aluminium antimonide (AlSb), at 2 GPa | WC | calculated minimum direct band gap 1.733 eV; vs experiment: AlSb (F-43m) at ambient pressure: smallest direct gap 2.3 eV
indium monophosphide (InP), +2% biaxial strain in the (110) plane, other dimensions held | GW (G₀W₀@PBE) | calculated minimum direct band gap 0.940 eV; vs experiment: unstrained InP (F-43m): band gap 1.34 eV (298 K)